{"compound": "CoCu7", "space_group": "Fm-3m", "method": "DFT (PBEsol)", "remark": "not the ground state; without LO-TO splitting", "top zone-centre optical mode [cm^-1]": 275}
{"compound": "Ag2Sr2S2Se", "space_group": "C2/m", "method": "DFT (PBEsol)", "remark": "doubtful", "direction-averaged optical dielectric constant": 7.421, "static refractive index n(0) averaged over directions": 2.724}
{"compound": "Zn2HgS2Te", "space_group": "Imm2", "method": "r2SCAN meta-GGA", "E_f [eV/atom]": -0.6}
{"compound": "TiSrO3", "space_group": "R-3", "system": "+3% biaxial strain parallel to (10-10)", "method": "r2SCAN meta-GGA", "cell volume per atom [A^3/atom]": 14, "experimental value": "unstrained TiSrO3 (Pm-3m): volume = 11.91 Å³/atom (diffraction)"}
{"compound": "ZnMg3Si2", "space_group": "Pn-3m", "method": "HISS", "computed VBM–CBM gap [eV]": 0.0}
{"compound": "AlInN2", "space_group": "P-4m2", "system": "+3% uniaxial strain along [100], other dimensions held", "method": "r2SCAN+D3(BJ)", "wavenumber of the lowest-lying optical phonon at the Brillouin zone centre (negative if imaginary) [cm^-1]": 209.3, "direction-averaged optical dielectric constant": 5.778, "static refractive index n(0) averaged over directions": 2.404}
{"compound": "Ga2InAlS4Se2", "space_group": "P1", "system": "under uniaxial strain of +2.4% in the [010] direction", "method": "DFT (PBEsol)", "computed smallest direct gap [eV]": 0.724}
{"compound": "GaMnGe", "space_group": "P4/nmm", "system": "under uniaxial strain of -2.4% in the [100] direction", "method": "MACE-MPA-0 (machine-learned potential)", "remark": "without LO-TO splitting", "top zone-centre optical mode [cm^-1]": 215}
{"compound": "Ca3BPO3", "space_group": "P63/mmc", "method": "DFT-LDA", "remark": "doubtful", "harmonic mean of the directional hole effective masses [m0]": 1.363}
{"compound": "InHgBr", "space_group": "F-43m", "system": "in the unit cell of HgInI", "method": "HSE06 hybrid DFT", "computed smallest direct gap [eV]": 3.014}
{"compound": "HfRb2Cl2I4", "space_group": "C2/m", "system": "+1% uniaxial deformation along [100], cell otherwise fixed", "method": "PET-OMat-S (machine-learned potential)", "uniaxial normal stress (compression negative) [GPa]": 0.147}
{"compound": "CdHg3Zn2S6", "space_group": "P3m1", "method": "Stillinger-Weber (force field)", "wavenumber of the lowest-lying optical phonon at the Brillouin zone centre (negative if imaginary) [cm^-1]": 30.28}
{"compound": "Nb3Ag2", "space_group": "I4/mmm", "method": "DFT (PBEsol)", "density of states within about 0.2 eV of the Fermi energy [states/eV per atom]": 0.671, "polycrystalline shear modulus in the Voigt-Reuss-Hill approximation [GPa]": 63.30, "E_VRH [GPa]": 168.2, "second-order elastic constant C11 [GPa]": 233.1, "second-order elastic constant C12 [GPa]": 145.4, "second-order elastic constant C13 [GPa]": 121.6}
{"compound": "InGa2AlSbP3", "space_group": "Pm", "method": "TASK", "harmonic mean of the directional hole effective masses [m0]": 0.234}
{"compound": "AlCuSe2", "space_group": "P4_2/m", "method": "evGW@r2SCAN", "computed VBM–CBM gap [eV]": 4.1, "experimental value": "AlCuSe2 (I-42d): band gap = 2.67 eV (295 K)"}
{"compound": "Nb7Au", "space_group": "P4/mmm", "method": "DFT (PBEsol)", "second-order elastic constant C33 [GPa]": 281.2, "second-order elastic constant C44 [GPa]": 50.03, "polycrystalline Poisson's ratio ν (Hill average)": 0.384, "longitudinal sound speed in the polycrystalline material [km/s]": 5.017, "transverse sound velocity v_t of the polycrystalline aggregate [km/s]": 2.180, "θ_D from the mean sound velocity [K]": 282.7}
{"compound": "NiPt4Co", "space_group": "P4/mmm", "method": "r2SCAN meta-GGA", "E_f [eV/atom]": -0.1}
{"compound": "K6OTe2", "space_group": "Fm-3m", "method": "N12", "remark": "doubtful", "static dielectric constant": 11}
{"compound": "Cd4PbSe5", "space_group": "Imm2", "system": "[100]–[010] shear strain: +3.6%", "method": "LMBJ", "computed VBM–CBM gap [eV]": 2.1}
{"compound": "AlGa2BN4", "space_group": "P-42m", "system": "-0.75% biaxial strain parallel to (001)", "method": "PBEsol+D3", "computed smallest direct gap [eV]": 2.787}
{"compound": "CsNdO2", "space_group": "R-3m", "system": "at 8 GPa", "method": "r2SCAN meta-GGA", "net magnetization [μB per atom]": 0.8}
{"compound": "Sn2GeSi2", "space_group": "R-3m", "method": "TPSS", "density of states within about 0.2 eV of the Fermi energy [states/eV per atom]": 0.110}
{"compound": "Ti5Zn", "space_group": "P-6m2", "system": "in the unit cell of MgTi5", "method": "DFT (PBEsol)", "electron-phonon resistivity at 300 K [μΩ·cm]": 72}
{"compound": "SnZnSe", "space_group": "P3m1", "method": "HISS", "computed VBM–CBM gap [eV]": 0.0}
{"compound": "MgGeZn3O5", "space_group": "Imm2", "method": "SevenNet-l3i5 (machine-learned potential)", "wavenumber of the lowest-lying optical phonon at the Brillouin zone centre (negative if imaginary) [cm^-1]": -162.6}
{"compound": "HgCu4", "space_group": "I4/m", "system": "-2% uniaxial strain along [110]", "method": "SG4", "cell volume per atom [A^3/atom]": 13}
{"compound": "AlIn3PSb3", "space_group": "Amm2", "method": "r2SCAN meta-GGA", "wavenumber of the lowest-lying optical phonon at the Brillouin zone centre (negative if imaginary) [cm^-1]": 37.40}
{"compound": "BiAlCd2O6", "space_group": "R3", "method": "r2SCAN meta-GGA", "E_f [eV/atom]": -1.6}
{"compound": "trirutile Bi2MgO6", "system": "-1% biaxial strain parallel to (001)", "method": "PET-OMat-S (machine-learned potential)", "remark": "without LO-TO splitting", "top zone-centre optical mode [cm^-1]": 632}
{"compound": "Bi3SbSe6", "space_group": "R3m", "method": "rVV10", "wavenumber of the lowest-lying optical phonon at the Brillouin zone centre (negative if imaginary) [cm^-1]": 18.90}
{"compound": "Nb2VTiN2", "space_group": "Imm2", "method": "HSE06 hybrid DFT", "cell volume per atom [A^3/atom]": 13}
{"compound": "ZnMgAu2As2", "space_group": "P-4m2", "method": "DFT (PBEsol)", "density of states within about 0.2 eV of the Fermi energy [states/eV per atom]": 0.217}